Crystal	Symmetry	System	Theory	Remark	Result	measured
MoGaF6	Fm-3m	-	GGA-PBEsol	-	highest spin magnetic moment among all atomic sites 2.546 μB	-
CrCl6	P-31m	on the lattice of MoCl6	r²SCAN+SOC	-	highest spin magnetic moment among all atomic sites 2.227 μB; largest orbital moment magnitude on any atom 0.033 μB	-
CoAg7	I4/mmm	-	r2SCAN meta-GGA	-	highest spin magnetic moment among all atomic sites 2.018 μB	-
VCoSb	F-43m	spins tetrahedral	GGA-PBEsol	-	highest spin magnetic moment among all atomic sites 0.980 μB; total energy difference ΔE relative to the FM-initialised state 54.51 meV per V atom	-
NiC2N2SeS	Cm	spins parallel	revM06	-	highest spin magnetic moment among all atomic sites 1.620 μB	-
VAlO3	P63/mmc	spins parallel	r2SCAN meta-GGA	-	highest spin magnetic moment among all atomic sites 1.869 μB	-
CsTlMnCl4Br2	I-4m2	-	TASK	-	highest spin magnetic moment among all atomic sites 3.398 μB	-
FeCo2Pb	Fm-3m	on the lattice of FeCo2Ga	GGA-PBEsol	-	highest spin magnetic moment among all atomic sites 2.616 μB	-
CuTaVO6	P-1	P-1 order with 33% unlike pairs	GGA-PBEsol	not the ground state	highest spin magnetic moment among all atomic sites 0.569 μB; energy relative to the ordered P1 structure -10.19 meV per atom	-
C16H24Br4CuN2	C2	-	HSE06+D3	-	highest spin magnetic moment among all atomic sites 0.549 μB	-
FeCo3N	Pm-3m	-	HSE12	-	highest spin magnetic moment among all atomic sites 3.451 μB	-
RbKMoCl4Br2	C2	-	HISS	-	highest spin magnetic moment among all atomic sites 1.569 μB	-
Ca2MnO3	Immm	-	r2SCAN meta-GGA	-	highest spin magnetic moment among all atomic sites 4.494 μB	-
HfVSn3S10	P3m1	-	rev-vdW-DF2	-	highest spin magnetic moment among all atomic sites 1.208 μB	-
BaCdMnZn2As2O2	I4mm	on the lattice of BaSrMnZn2As2O2	HSE06 hybrid DFT	doubtful: the k-mesh, or the interpolation on it, may be too coarse	highest spin magnetic moment among all atomic sites 4.418 μB	-
LiLa2RuO6	C2/m	-1.2% biaxial strain in the (001) plane	GGA-PBEsol	-	highest spin magnetic moment among all atomic sites 1.428 μB; strain energy 2.545 meV per atom; average in-plane stress (tensile positive) -2.787 GPa	unstrained LiLa2RuO6 (P21/c): ordered moment 2.2 μB (powder, for Ru, neutron diffraction)
SmSF	P4/nmm	at 12 GPa	HSE06 hybrid DFT	-	highest spin magnetic moment among all atomic sites 4.913 μB	-
LaMnPd	Pnma	-	GGA-PBE	-	highest spin magnetic moment among all atomic sites 3.810 μB	-
vanadium diselenide	R3m	on the lattice of TaSe2	HSE06+D3(BJ)	-	highest spin magnetic moment among all atomic sites 1.351 μB	-
YNi2TaO6	R3	-	TASK	-	highest spin magnetic moment among all atomic sites 1.637 μB	-
InMnVF6	P312	-1.2% uniaxial strain along [11-20]	r2SCAN meta-GGA	-	highest spin magnetic moment among all atomic sites 4.609 μB; applied uniaxial stress (σ > 0 for tension) -0.276 GPa	-
β-oxygen	-	-2% biaxial strain in the (0001) plane	TM	-	highest spin magnetic moment among all atomic sites 0.801 μB	-
Fe2ClI5	Amm2	-	HSE06 hybrid DFT	-	highest spin magnetic moment among all atomic sites 3.727 μB	-
neptunium tribromide	P63/m	-	WC	-	highest spin magnetic moment among all atomic sites 3.813 μB	-